{"formula": "Na4BaBi2", "sg": "R-3m", "xc": "r²SCAN+rVV10", "E_f [eV/atom]": -0.69}
{"formula": "K₂GeOS₂", "sg": "Cmc2₁", "xc": "HSE06 hybrid DFT", "calculated electronic band gap [eV]": 3.57}
{"formula": "hafnium niobium carbide Hf₂NbC₂", "sg": "C2/m", "xc": "r2SCAN meta-GGA", "magnetic moment per atom [Bohr magnetons per atom]": 0.00}
{"formula": "DyMgPd", "sg": "P-62m", "xc": "r2SCAN meta-GGA", "shear modulus G [GPa]": 18, "tensile modulus [GPa]": 50}
{"formula": "magnesium indium selenide Mg₃In₂Se₆", "sg": "R3", "xc": "r²SCAN+rVV10", "E_b (hydrogenic donor) [meV]": 42.4, "a_B* of a hydrogen-like donor [Å]": 20.2, "static permittivity ε_s in the screened Coulomb potential of a point charge": 8.4}
{"formula": "Sb₄As₃Te", "sg": "Pm", "xc": "r²SCAN+rVV10", "magnetic moment per atom [Bohr magnetons per atom]": 0.00}
{"formula": "Mg₄TcIn₈Sn₃As₁₆", "sg": "I-4m2", "xc": "r²SCAN+rVV10", "ρ_calc [g/cm³]": 5.07, "energy above the convex hull of competing phases [meV per atom]": 78, "energy of cohesion [eV/atom]": 3.27}
{"formula": "Hg₄CdTeSe₄", "sg": "I-4", "xc": "HSE06 hybrid DFT", "average volume per atom [Å3/atom]": 30.5}
{"formula": "CaMgPd intermetallic", "sg": "Pnma", "case": "(101) face", "xc": "r²SCAN+rVV10", "surface energy [J/m²]": 0.93}
{"formula": "ε-NiIn", "sg": "P6/mmm", "case": "(0001) face, no spin", "xc": "r2SCAN meta-GGA", "vacuum work function [eV]": 4.22}
{"formula": "copper nickel chromium oxide CuNiCr₂O₈", "sg": "P-1", "case": "(01-2) face", "xc": "r²SCAN+U+rVV10", "remark": "about 1.1 eV more on a face of like energy", "semilocal ionization energy [eV]": 7.55, "semilocal EA [eV]": 6.61}
{"formula": "Y₃Ag₂Al₃ intermetallic", "sg": "Cmcm", "xc": "r2SCAN meta-GGA", "magnetic moment per atom [Bohr magnetons per atom]": 0.00}
{"formula": "GdOF", "sg": "R-3m", "xc": "an estimate of Ce³⁺'s light (PBEsol ΔSCF and a learned potential's force constants, scaled to measurement)", "predicted energy of the 5d–4f luminescence of Ce³⁺ [eV]": 3.40}
{"formula": "Cs3P2", "sg": "C2/c", "case": "(010) surface", "xc": "r²SCAN+rVV10", "vacuum work function [eV]": 0.95}
{"formula": "CoRuAl2", "sg": "P4/mmm", "xc": "r2SCAN meta-GGA", "ρ_calc [g/cm³]": 7.16, "energy above the convex hull of competing phases [meV per atom]": 10, "energy of cohesion [eV/atom]": 5.18, "DOS(E_F) [per eV per atom]": 0.37}
{"formula": "Ca₃Pd₆Ga₂ intermetallic", "sg": "Im-3m", "xc": "r2SCAN meta-GGA", "calculated electronic band gap [eV]": 0.00}
{"formula": "copper gallium aluminum oxide Cu₂GaAlO₄", "sg": "P-3m1", "xc": "r2SCAN meta-GGA", "magnetic moment per atom [Bohr magnetons per atom]": 0.00}
{"formula": "BaSrCaPd₃O₆", "sg": "Fmmm", "case": "no spin", "xc": "r2SCAN meta-GGA", "average volume per atom [Å3/atom]": 15.0}
{"formula": "Mn₂Pd₃ intermetallic", "sg": "I4/mmm", "xc": "r2SCAN meta-GGA", "average energy of a set of vacancies [eV]": 1.41}
{"formula": "HfVAs", "sg": "Pnma", "xc": "r2SCAN meta-GGA", "E_f [eV/atom]": -0.89}
{"formula": "bismuth trifluoride", "sg": "Pnma", "case": "no spin", "experiment": "BiF3 (Fm-3m): volume = 12.09 Å³/atom (295 K, diffraction)", "xc": "r2SCAN meta-GGA", "average volume per atom [Å3/atom]": 13.9}
{"formula": "Y4GeS3", "sg": "I4/mmm", "case": "(100) surface", "xc": "r2SCAN meta-GGA", "adsorption energy of intact NH₃ (r²SCAN) [eV]": -0.90}
{"formula": "scandium tantalate", "sg": "I4₁md", "xc": "r2SCAN meta-GGA", "shear modulus G [GPa]": 100, "tensile modulus [GPa]": 259}
{"formula": "samarium vanadate", "sg": "I4₁/amd", "case": "(100) face", "xc": "r2SCAN meta-GGA", "surface energy [J/m²]": 0.62}
{"formula": "LiSbTeO₆", "sg": "R3", "xc": "r2SCAN meta-GGA", "E_f [eV/atom]": -1.43}
{"formula": "titanium diantimonide", "sg": "I4/mcm", "case": "(110) face", "xc": "r²SCAN+rVV10", "vacuum work function [eV]": 5.01}
{"formula": "Co₄Pt₁₂Si₁₆H", "sg": "Pm", "case": "no spin", "xc": "r2SCAN meta-GGA", "E_f [eV/atom]": -0.59}
{"formula": "Li₈Te₂O₉", "sg": "P-1", "xc": "HSE06 hybrid DFT", "calculated electronic band gap [eV]": 4.61}
{"formula": "Ta₃Al intermetallic", "sg": "Pm-3n", "xc": "r²SCAN+rVV10", "shear modulus G [GPa]": 41, "tensile modulus [GPa]": 114}
{"formula": "MgSc2S4", "sg": "Fd-3m", "case": "anion: S", "xc": "r2SCAN meta-GGA", "ΔE_hydrolysis (to H₂S) [eV per H₂O]": -0.64}
{"formula": "Sc₂CS", "sg": "R-3m", "xc": "r2SCAN meta-GGA", "ρ_calc [g/cm³]": 3.65, "energy above the convex hull of competing phases [meV per atom]": -62, "energy of cohesion [eV/atom]": 6.21, "DOS(E_F) [per eV per atom]": 0.03}
{"formula": "ScZr2N2", "sg": "Immm", "xc": "r2SCAN meta-GGA", "ρ_calc [g/cm³]": 5.84, "energy above the convex hull of competing phases [meV per atom]": 106, "energy of cohesion [eV/atom]": 6.59, "DOS(E_F) [per eV per atom]": 0.57}